AgZn₂AlTe₄ in I4̄2m, No. 121, at 1.5 GPa by HSE -> a-axis lattice constant 6.192 Å, lattice constant c 12.11 Å, calculated density 5.550 g/cm³, mean nearest-neighbor separation 2.634 Å, avg. NN distance at the Zn site (4 neighbors) 2.646 Å
MgPb3SeTe3 in R3m by PET-MAD-S 1.6 (machine-learned potential) (remark: without LO-TO splitting) -> highest phonon wavenumber at q = 0 (without LO–TO splitting) 275 1/cm
BaCaSn2Te4 in P2/m by GGA-PBEsol -> hole conductivity effective mass (directional harmonic mean) 0.233 m_e, G_Hill 21.91 GPa, Hill-averaged Young's modulus 55.60 GPa, Hill-averaged Poisson ratio 0.269, v_L (polycrystal) 3.511 km s⁻¹
double perovskite Sr₂AlTaO₆ in Fm3̄m, No. 225 by GAM -> lowest q = 0 optical phonon frequency ν_opt (minus sign if imaginary) 37.35 1/cm
CsAuSe in Cmcm, No. 63 by GGA-PBEsol -> electron effective mass 0.35 m_e
ScTi5W2Zn4 in I4/mmm by r²SCAN -> E_form -0.20 eV per atom
Ag₂CdVS₂Te₂ in Fmm2, No. 42 by r2SCAN+rVV10 (remark: doubtful: it includes the strain energy of another functional's geometry) -> E_form -0.40 eV per atom
Co₄Al₃Ge in P4/mmm, No. 123, -2% biaxial strain in the (001) plane by GGA-PBEsol -> a-axis lattice constant 2.780 Å, lattice constant c 11.59 Å, calculated density 7.220 g/cm³, mean nearest-neighbor separation 2.423 Å, min. Co–1NN distance 2.412 Å, longest Co–neighbour distance in the first coordination sphere 2.950 Å
In3Ga2P4As in Imm2 by r2SCAN+rVV10 -> E_form -0.38 eV per atom
KSnFI2 in P21/m, +3% biaxial strain in the (001) plane by evGW@r2SCAN -> theoretical direct gap E_g,dir 4.348 eV
MgPtPdSn in F4̄3m, No. 216 by r2SCAN+SOC -> E_form -0.65 eV per atom
Ba2TaSnO6 in P4/mmm, +0.75% uniaxial strain along [110] by HSE -> theoretical band gap 0.00 eV
LuO₃ in Cmcm, No. 63 by optB88-vdW -> near-Fermi-level density of states (DOS, window half-width ≈ 0.2 eV) 1.078 states/eV per atom
W₂Ti in Cmmm, No. 65 by HSE -> near-Fermi-level density of states (DOS, window half-width ≈ 0.2 eV) 0.870 states/eV per atom
ScVO₃ in R3c, No. 161 by HSE -> V/N 10.8 Å³/atom
CdI2-type SiS₂ in P3̄m1, No. 164, -1.5% biaxial strain in the (0001) plane by r2SCAN+D3(BJ) -> V/N 17.7 Å³/atom [experimental value: unstrained SiS2 (I-42d): volume = 21.34 Å³/atom (diffraction)]
PbPtWO6 in P312 by LDA -> single-crystal elastic constant C13 80.96 GPa, single-crystal elastic constant C33 99.19 GPa, single-crystal elastic constant C44 45.84 GPa, Hill-averaged Poisson ratio 0.333, v_L (polycrystal) 4.221 km s⁻¹, v_t (polycrystal) 2.111 km s⁻¹
HgPb₃S₃Se in Pmmm, No. 47 by PET-OMAD-S (machine-learned potential) -> K_0 56 GPa
HP-Bi₂O₃ by OFR2 -> theoretical band gap 1.64 eV [experimental value: Bi2O3 (phase not stated): band gap = 2.8 eV (n-type)]
Mg₂SnGeN₄ in I4̄, No. 82 by PET-MAD-S 1.6 (machine-learned potential) -> V/N 12.9 Å³/atom
SrNi₃ in R3̄m, No. 166 by PBEsol+U -> theoretical band gap 0.00 eV
Li₂Ba₂ZrSe₅ in C2/m, No. 12 by LDA -> theoretical band gap 0.56 eV
Pt2AgB in R3m by PET-OMat-S (machine-learned potential) -> single-crystal elastic constant C44 47.47 GPa, Hill-averaged Poisson ratio 0.408, v_L (polycrystal) 3.506 km s⁻¹, v_t (polycrystal) 1.383 km s⁻¹, θ_D^el 190.3 K
SiSn in Pmma, No. 51 by GGA-PBEsol -> V/N 26.6 Å³/atom
1T-HfTe₂, at 1 GPa by rVV10 (remark: without LO-TO splitting) -> highest phonon wavenumber at q = 0 (without LO–TO splitting) 173 1/cm
Ag₃Co₃SeS₅ in Cm, No. 8 by r²SCAN -> hole conductivity effective mass (directional harmonic mean) 1.160 m_e, max. Γ phonon freq. (computed cell) 409.8 1/cm
Mo₄WRu₃ in I4/mmm, No. 139, on the lattice of Ta4WRu3 by SCAN -> near-Fermi-level density of states (DOS, window half-width ≈ 0.2 eV) 1.237 states/eV per atom
Au2B in Pnnm by r2SCAN+SOC -> theoretical band gap 0.00 eV
Pb₃SrNb₂O₉ in P3̄m1, No. 164 by LDA -> V/N 15.0 Å³/atom
CaGeO₃ perovskite in Pnma, No. 62, -1.5% biaxial strain in the (100) plane by r²SCAN -> V/N 10.2 Å³/atom [experimental value: unstrained CaGeO3 (Pnma): volume = 10.32 Å³/atom (diffraction)]
LaPtSn in P6̄m2, No. 187, -1.2% biaxial strain in the (11-20) plane by r²SCAN -> lowest q = 0 optical phonon frequency ν_opt (minus sign if imaginary) 77.95 1/cm
Nb₅Ru in P4/mmm, No. 123 by LDA+SOC -> near-Fermi-level density of states (DOS, window half-width ≈ 0.2 eV) 0.809 states/eV per atom